Calculated properties

compound & space group & case & method & remark & result & lab value \\
\hline
Zn2SnSiAs4 & I-42m & - & PET-OMAD-S (machine-learned potential) & - & minimum optical phonon frequency ω_min at the Γ point (imaginary modes negative) 66.19 cm^-1 & - \\
Ag2Ca2SeTeF2 & P4mm, tetragonal & - & r2SCAN & - & minimum optical phonon frequency ω_min at the Γ point (imaginary modes negative) 44.78 cm^-1 & - \\
Mg2Cd3S4Te & R3m, rhombohedral & - & PET-OMat-S+D3(BJ) (machine-learned potential) & without LO-TO splitting & highest Γ-point phonon frequency 380 cm^-1 & - \\
Sr4GeSe5 & I4 & - & PBEsol & without LO-TO splitting & highest Γ-point phonon frequency 173 cm^-1 & - \\
antifluorite dilithium telluride & - & - & r2SCAN & - & volume 23.0 A^3/atom & volume 22.93 Å³/atom (diffraction) \\
iodine(I) fluoride & Cmcm, orthorhombic & - & HSE06+D3(BJ) & - & volume 28.6 A^3/atom & - \\
SnCuAg2S4 & I-4, tetragonal & - & LDA & - & density of electronic states g(E) within roughly 0.2 eV on either side of the Fermi level 0.545 states/eV per atom & - \\
WZn2CdAs4 & I-42m, tetragonal & keeping the MgZn2WAs4 lattice & r2SCAN & - & average nearest-neighbor distance 2.440 Å; mean bond length between the Cd site and its 4 nearest neighbours 2.663 Å & - \\
GaInMn6C2 & Fm-3m, cubic & - & PBEsol+DMFT & - & largest long-lived d-shell local moment in the paramagnetic state 2.615 Bohr magnetons; max. instantaneous d moment 3.049 Bohr magnetons & - \\
hexagonal diamond elemental silicon & - & - & PBEsol & - & elastic tensor component C44 47.19 GPa; Hill-averaged Poisson ratio 0.234; longitudinal wave velocity of the polycrystalline aggregate 8.670 km/s; S-wave velocity of the polycrystalline material 5.109 km/s; Debye characteristic temperature from elastic data 620.5 K & Si (Fd-3m): transverse speed of sound 5.5 km/s; Si (amorphous): Poisson's ratio 0.22 (298 K); Si (diamond structure, Fd-3m): longitudinal speed of sound 8433 m/s; Si (diamond, Fd-3m): Debye temperature 650 K \\
Fe2CoGe & P4/mmm & +1% biaxial strain in the (100) plane & PET-OMat-S (machine-learned potential) & without LO-TO splitting & highest Γ-point phonon frequency 277 cm^-1 & - \\
NiCo2Si3P6 & C2, monoclinic & at 4 GPa & PBEsol & - & minimum optical phonon frequency ω_min at the Γ point (imaginary modes negative) 41.53 cm^-1 & - \\